Simulation summary

At the r2SCAN level, hexagonal La3AgSiS7 in P63, hexagonal (remark: signs depend on the cell's orientation) shows a piezoelectric stress coefficient e14 of -0.12 C/m², a piezoelectric stress coefficient e15 of -0.22 C/m², a piezoelectric stress coefficient e31 of -0.36 C/m² and a piezoelectric stress coefficient e33 of 0.39 C/m².
At the r2SCAN level, PdTe2 in P-3m1 shows an ωp (E ∥ a) of 5.5 eV and a ħω_p,c of 5.0 eV. Experiment gives PdTe2 (P-3m1) a plasma energy of 4.5 eV (roughly, in the basal plane, at a low temperature, from the optical conductivity's spectral weight, on a single crystal) and a plasma energy of 4.5 eV (in the basal plane, 10 K, infrared reflectivity).
At the PBEsol level, tetragonal Rh2CoSn in I4/mmm, tetragonal shows a ħω_p (majority spin) of 4.4 eV, a Fermi-level DOS of majority-spin electrons of 0.22 per eV per atom, an EPC constant λ (majority spin) of 0.19, a majority-spin transport electron-phonon coupling constant of 0.20, a spin-resolved plasma frequency (minority channel) of 2.4 eV and a minority-spin DOS at EF of 0.79 per eV per atom.
At the HSE06 + SOC level, holes in tetragonal TlGaSe2 in I4/mcm, tetragonal shows a S (300 K, doping 1e+18 cm⁻³) of 487 uV/K, a S (300 K, doping 1e+19 cm⁻³) of 290 uV/K, a S (300 K, doping 1e+20 cm⁻³) of 107 uV/K and a S (300 K, doping 1e+21 cm⁻³) of 21 uV/K.
According to r²SCAN + SOC, Hf3Pt4Bi2Sb2 in I-42m (remark: The undoped crystal's own electrons and holes change the coefficient by 10 μV/K or more up to 10¹⁸ per cm³ at 600 K and up to 10¹⁹ at 900 K, and the second set's often at heavier doping and lower temperature too. Those values, of which some even have their sign reversed, hang on the gap, and on giving electrons and holes the same relaxation time. HSE06 gives these bands a gap of 0.71 eV) has a Seebeck coefficient S of the undoped material at 300 K of -190 uV/K, a Seebeck coefficient S of the undoped material at 600 K of -116 uV/K and a Seebeck coefficient S of the undoped material at 900 K of -86 uV/K.
According to HSE06, orthorhombic N2O3 in P212121, orthorhombic has a high-frequency dielectric constant of 2.60, a RI of 1.61, a double refraction of 0.145, a normal-incidence reflectivity from ε∞ of 0.055 and an αe of 5.48 Å³ per formula unit.
According to r2SCAN, orthorhombic CuCdVO4 in Cmcm, orthorhombic has a wavenumber shift per unit pressure of the highest-lying mode of 4.4 cm-1/GPa, a mode Grüneisen parameter γ of the highest optical phonon of 0.58 and a B0 of 109 GPa.
At the HSE06 level, orthorhombic Na2WO2F4 in Pbcn, orthorhombic shows a high-frequency dielectric constant of 2.20, a RI of 1.48, a double refraction of 0.036, a normal-incidence reflectivity from ε∞ of 0.038 and an αe of 8.47 Å³ per formula unit.
At the r2SCAN level, monoclinic BaSn2O3 in C2, monoclinic shows a largest component of the Pockels tensor of 4.66 pm/V, a largest EO figure of merit n³r of 51.3 pm/V and a maximum n³r/ε with ε along the applied field of 3.43 pm/V.
At the r2SCAN level, monoclinic ZrTi2Ni2Pd2As4 in Pm, monoclinic shows an atomic volume of 16 Å³ per atom.
At the r2SCAN level, A-type Sm2O3 (at 600 K) shows a 50% thermal conductivity accumulation frequency at 100 nm grain size of 87 cm-1 and a 90% thermal conductivity accumulation frequency at 100 nm grain size of 375 cm-1.
According to r2SCAN, tetragonal Ag2SnF6 in P42/mnm, tetragonal (remark: has imaginary modes) has a phonon ω_min (imaginary modes negative) of -32 cm-1, a largest phonon frequency in the Brillouin zone of 575 cm-1 and a frequency of the uppermost LO branch as q → 0 of 575 cm-1.
At the r2SCAN level, GdTa3O9 in C2/m shows a net spin moment of 0.0 μB/atom.
At the r2SCAN level, IrSbP in P21/c shows a largest phonon frequency in the Brillouin zone of 461 cm-1, a mean phonon frequency of 226 cm-1, a Debye temperature θD from the average phonon frequency of 433 K, a maximum phonon gap width Δω_max of 75 cm-1, a zero-point energy (ZPE) of 41.9 meV/atom and a specific heat at constant volume at 298 K of 0.194 kJ/(kg K).
At the r2SCAN level, BiTaO4 in P-1 (at 300 K) shows a κL,a of 2.0 W/m-K, a lattice thermal conductivity along the b axis of 1.8 W/m-K and a κL along c of 2.4 W/m-K.
According to r2SCAN, rhombohedral Ag2Al5 in R-3m, rhombohedral has an electron–phonon mass-enhancement parameter λ of 0.42, a relative contribution of the three lowest phonon branches to λ of 19 %, a superconducting transition temperature of 0.49 K, a Tc (anisotropic) of 0.57 K, a McMillan Tc of 0.61 K and a critical temperature Tc estimated with the Allen–Dynes equation of 0.62 K.